Computed values

[HSE12] KBiSTe (space group R3m): calculated band gap = 2.21 eV
[OFR2] Mg4Ag3Ge (space group R-3m, rhombohedral), V_Ag^{×} defect (14-fold site), 32-atom supercell, elemental reference states (remark: doubtful: it includes the strain energy of another functional's geometry): formation energy = 0.39 eV
[GGA-PBEsol] ZrVB4 (space group P6/mmm) (remark: doubtful: two programs disagree under PBEsol): extinction coefficient at 589 nm = 2.665
[r²SCAN] Ba2Ru7O18 (space group P-1, triclinic), Co_Ru defect (site 3 of 4), 1 of 7 replaced (remark: doubtful): substitution energy = 0.51 eV
[GGA-PBEsol] Sc2Au2Zn3, (100) film, about 9 Å thick (on the ordered crystal's own axes), with Cu for the outermost Au: density of states within about 0.2 eV of the Fermi level = 0.731 states/eV per atom
[MS-PBEl] ordered Ga0.25Al0.75N (space group Cc, monoclinic), As_N defect (site 4 of 4), 1 of 16 replaced (remark: doubtful: it includes the strain energy of another functional's geometry): substitution energy = 4.88 eV
[GGA-PBEsol] Na2GeO3 (space group Cm, monoclinic), O_i^{×} defect, 36-atom supercell, elemental reference states (remark: doubtful: it relaxed to a cell whose proportions differ from the given one's by over 8%): formation energy = 1.40 eV
[HSE06+BSE] ordered MoSSe0.5Te0.5 (space group Pm, monoclinic), free-standing 2D crystal, layer count 1: binding energy of the lowest direct exciton = 0.484 eV, energy of the lowest bright exciton = 1.361 eV
[PBEsol+D3(BJ)] MgLa2SiO6 (space group I4/m, tetragonal), (1 0 0) surface, slab thickness = 5.4 Å: electron affinity = 1.74 eV
[GGA-PBEsol] CuInGa3 (space group P2_1/m, monoclinic): density of states within about 0.2 eV of the Fermi level = 0.345 states/eV per atom
[HSE] FeCoZn (space group I4mm, tetragonal), (1 1 0) surface, slab thickness = 10.1 Å (remark: doubtful: it includes the strain energy of another functional's geometry): surface energy = 1.68 J/m2
[MACE-MPA-0 (machine-learned potential)] SrMg2Ag2Sn2 (space group R-3m, rhombohedral): lowest optical phonon at the zone centre (negative if imaginary) = 45.33 cm⁻¹
[r²SCAN] Fe2S3N (space group Pm, monoclinic): bulk modulus = 163 GPa
[r²SCAN] LaOBr (space group P4/nmm), (100) surface, 12.3 Å film: calculated smallest direct gap = 4.381 eV; vs measured: bulk LaOBr (P4/nmm): optical gap 5.35 eV (powder, diffuse reflectance edge)
[SOGGA11] VW4CrN6 (space group P3m1): density of states within about 0.4 eV of the Fermi level = 0.564 states/eV per atom
[MS-B86bl] FePd2O6, free-standing 2D crystal: density of states within about 0.4 eV of the Fermi level = 0.306 states/eV per atom, spin polarisation near the Fermi level = -96.99 %, largest spin moment on one atom = 1.789 μB
[HISS] NpAl3 (space group Pm-3m, cubic) (remark: not the ground state): density of states within about 0.4 eV of the Fermi level = 0.563 states/eV per atom, spin polarisation near the Fermi level = 32.72 %, largest spin moment on one atom = 3.055 μB; vs measured: ordered moment 1.2 μB (AuCu3 type, for Np, neutron diffraction or Mössbauer)
[r²SCAN] Ba2Pt6AlP (space group R-3m), (11-20) surface, 13.1 Å film: mean distance to the nearest neighbour = 2.560 Å, distance between the film's outermost nuclei = 12.24 Å, shortest distance between two atoms = 2.322 Å
[r²SCAN] WAlO4 (space group P21/c): lattice constant a = 5.387 Å, lattice constant b = 4.516 Å, lattice constant c = 5.487 Å, density = 7.526 g/cm³, mean distance to the nearest neighbour = 1.909 Å, β of the conventional cell = 114.7 °; vs measured: WAlO4 (C2/m): density 7.69 g/cm³ (single crystal)
[rev-vdW-DF2] Hf2Zr2N3 (space group C2/m) (remark: doubtful: it includes the strain energy of another functional's geometry): formation energy = -1.75 eV/atom
[vdW-DF3-opt1] Nb4Cr4Sn (space group Imm2) (remark: doubtful: it includes the strain energy of another functional's geometry): energy of mixing from Nb8Sn and Cr8Sn in the I4/mmm structure = 57.30 meV/atom
[r²SCAN-L] TaMo7N8 (space group Cm, monoclinic), V_Mo^{×} defect (site 4 of 5), 32-atom host supercell: density of states within about 0.4 eV of the Fermi level = 0.428 states/eV per atom
[r²SCAN+D3(BJ)-ATM] CaCdPH (space group P6_3mc, hexagonal) (remark: doubtful: it includes the strain energy of another functional's geometry): formation energy = -0.71 eV/atom
[rVV10] SnNb2MoS8 (space group P3m1, trigonal): density of states within about 0.4 eV of the Fermi level = 0.389 states/eV per atom, spin polarisation near the Fermi level = -7.46 %, largest spin moment on one atom = 0.380 μB
[MACE-MPA-0 (machine-learned potential)] zinc-blende HgSe (space group F-43m), Re substituting for Hg, 1 in 16: substitution energy = 2.59 eV
[HSE] Ta6Mo, (10-11)-cut slab, t_film ≈ 8 Å, surface ∥ parent {653}_cubic, outermost Ta → Nb: calculated band gap = 0.00 eV
[optPBE-vdW] Zr2PdAl3 (space group R-3m, rhombohedral), Y_Zr defect, 1 of 8 replaced: density of states within about 0.4 eV of the Fermi level = 0.872 states/eV per atom
[HSE12] FeP4, (110) film, about 9 Å thick, with Sb for the outermost P: calculated smallest direct gap = 1.676 eV
[vdW-DF-C09] RbCl2F (space group Cm, monoclinic), O_F defect, 1 of 9 replaced: net spin moment of the cell = 1 μB, largest spin moment on one atom = 0.403 μB
[GGA-PBEsol] Sc5Co4Ga (space group P4/mmm, tetragonal), (1 1 0) surface, slab thickness = 4.4 Å: surface energy = 1.62 J/m2
[r²SCAN] MgTiF6 (space group R-3, rhombohedral), Ga_Ti defect, 1 of 4 replaced (remark: doubtful: the cells may differ in a second way, such as a distortion that only some of them made, so their differences needn't come from the stated change): change in volume per atom = -5.612 %
[HSE] BaAuGe, (11-20) film, about 9 Å thick (on the ordered crystal's own axes): work function = 3.22 eV